## Ca₁₀V₆O₂₅ in No. 174
r2SCAN results
pressure derivative of the band gap: -6.3 meV/GPa
computed hydrostatic deformation potential of the gap (dE_g/dlnV): 0.37 eV
computed V(∂E_g^dir/∂V): 0.29 eV
bulk modulus of elasticity: 58.3 GPa

## CuCrO₂ in No. 166
r2SCAN+U results
pressure derivative of the band gap: 5.0 meV/GPa
computed hydrostatic deformation potential of the gap (dE_g/dlnV): -0.79 eV
computed V(∂E_g^dir/∂V): -1.91 eV
normalized volume derivative of the magnetic moment, (V/M)(dM/dV): 0.25
bulk modulus of elasticity: 160 GPa
experiment: bulk modulus = 156 GPa (3-layer polytype, powder, synchrotron XRD in diamond anvil cell)